{"formula": "C3H14FGe2InN2O7", "sg": "P-1", "xc": "r2SCAN+rVV10", "elastic constant (C11) [GPa]": 89.3, "elastic constant (C12) [GPa]": 23.2, "elastic constant (C13) [GPa]": 18.0, "elastic constant (C22) [GPa]": 47.7, "elastic constant (C23) [GPa]": 17.7, "elastic constant (C33) [GPa]": 32.0}
{"formula": "MnNiPd₃", "sg": "Cmcm", "xc": "r2SCAN", "magnetic moment [μB per atom]": 0.00}
{"formula": "low-temperature tetragonal (LTT) Nd₂NiO₄", "xc": "r2SCAN+U shifted to the HSE06 gap", "remark": "4f levels left out", "onset of direct absorption at 1 per μm [eV]": 4.45, "calculated onset above band gap [eV]": 1.01, "onset of direct absorption at 10 per μm [eV]": 5.27, "direct absorption at 589 nm [per μm]": 0.00, "efficiency of an ideal solar cell 0.5 μm thick by direct absorption [%]": 0.0}
{"formula": "Sr₆Fe₅O₁₅", "sg": "P1", "xc": "HSE06", "calculated least direct gap [eV]": 1.92}
{"formula": "RbCo₂PdBr₈", "sg": "P1̄", "xc": "r2SCAN+U+rVV10", "mean Bader basin volume (Rb) [Å³]": 30.3, "mean Bader basin volume (Co) [Å³]": 13.8, "mean Bader basin volume (Pd) [Å³]": 15.5, "mean Bader basin volume (Br) [Å³]": 33.8}
{"formula": "PbSn₂Po₃", "sg": "Immm", "xc": "r2SCAN+rVV10", "mean Bader basin volume (Pb) [Å³]": 29.3, "mean Bader basin volume (Sn) [Å³]": 28.1, "mean Bader basin volume (Po) [Å³]": 40.9}
{"formula": "IrTe₃", "sg": "P2₁/c", "xc": "r2SCAN+rVV10", "calculated band gap [eV]": 0.39}
{"formula": "BiAlSCl₄", "sg": "I4̄", "xc": "r2SCAN+rVV10", "field gradient Vzz (Bi) [×10²¹ V/m²]": -30.5, "field gradient's asymmetry (Bi)": 0.16, "quadrupole coupling size (Bi) [MHz]": 311, "highest NQR line (Bi) [MHz]": 51.8, "field gradient Vzz (Al) [×10²¹ V/m²]": -1.17, "field gradient's asymmetry (Al)": 0.98}
{"formula": "N₂S₃O₂", "sg": "C2/c", "xc": "r2SCAN+rVV10 shifted to the HSE06 gap", "calculated onset above band gap [eV]": 0.16, "onset of direct absorption at 10 per μm [eV]": 2.34, "direct absorption at 589 nm [per μm]": 0.00, "efficiency of an ideal solar cell 0.5 μm thick by direct absorption [%]": 15.1}
{"formula": "PaNiRh₂", "sg": "P4/mmm", "xc": "r2SCAN", "formation energy [eV per atom]": -0.81}
{"formula": "Ti₃MnAl₂", "sg": "Cmmm", "xc": "r2SCAN", "states at the Fermi level [per eV per atom]": 0.47}
{"formula": "Sc₈SiAs₃Te₄", "sg": "R3̄m", "xc": "r2SCAN", "absorption of a small sphere in water (400 to 700 nm) [μm²/μm³]": 13, "absorption of a small sphere in water (700 to 1350 nm) [μm²/μm³]": 6.9}
{"formula": "SrCa₂HgF₈", "sg": "Pmmm", "xc": "r2SCAN", "energy above hull [meV/atom]": 10, "cohesive energy [eV/atom]": 4.70, "density [g/cm³]": 5.03, "formation energy with spin-orbit coupling [eV/atom]": -3.570}
{"formula": "Ca3Si4P6", "sg": "P21/m", "xc": "r2SCAN shifted to the HSE06 gap", "calculated onset above band gap [eV]": 1.14, "onset of direct absorption at 10 per μm [eV]": 2.76, "direct absorption at 589 nm [per μm]": 1.7, "efficiency of an ideal solar cell 0.5 μm thick by direct absorption [%]": 10.0}
{"formula": "UOBr₃", "sg": "C2/m", "xc": "r2SCAN+rVV10", "volume [Å³ per atom]": 28.1}
{"formula": "Mg6NiAg5", "sg": "Immm", "xc": "r2SCAN", "formation energy [eV per atom]": -0.17}
{"formula": "PtAuZn₆", "sg": "C2/m", "xc": "r2SCAN", "unscreened plasma energy of free electrons [eV]": 7.24, "least unscreened plasma energy over polarisations [eV]": 6.69, "lowest plasmon [eV]": 12.14, "plasmonic quality −ε1/ε2 at 633 nm": 0.92, "sunlight absorbed by an opaque piece [%]": 26, "daylight through a 10 nm film [%]": 22}
{"formula": "CaTiF₆", "sg": "R3̄", "xc": "HSE06", "calculated least direct gap [eV]": 7.16, "calculated band gap with spin-orbit coupling [eV]": 7.14}
{"formula": "MnNpBr₆", "sg": "R3̄", "xc": "r2SCAN+U", "formation energy [eV per atom]": -1.45}
{"formula": "Ca₂YHfAs₄", "sg": "P2/m", "xc": "r2SCAN", "plasma frequency [eV]": 2.91, "rms Fermi velocity [×10⁵ m/s]": 5.00, "resistivity times mean free path [×10⁻¹⁶ Ω m²]": 31.1, "lowest plasma frequency [eV]": 2.32, "highest plasma frequency [eV]": 3.18, "resistivity times mean free path along best axis [×10⁻¹⁶ Ω m²]": 26.2}
{"formula": "Sc₄Pt₂Ag₃", "sg": "P3̄m1", "xc": "r2SCAN", "states at the Fermi level [per eV per atom]": 0.63}
{"formula": "ZnAlAsSe", "sg": "R3m", "xc": "r2SCAN", "electron effective mass [electron masses]": 0.15}
{"formula": "C₅H₁₃N₃O₃", "sg": "P1̄", "xc": "r2SCAN+rVV10", "volume [Å³ per atom]": 8.6, "experimental value": "volume = 9.02 Å³/atom (120 K, diffraction)"}
{"formula": "Hf₃Ir₂Au₃", "sg": "P6̄2m", "xc": "r2SCAN", "unscreened plasma energy of free electrons [eV]": 3.60, "least unscreened plasma energy over polarisations [eV]": 3.38, "lowest plasmon [eV]": 13.34, "plasmonic quality −ε1/ε2 at 633 nm": 0.13, "sunlight absorbed by an opaque piece [%]": 42, "daylight through a 10 nm film [%]": 30}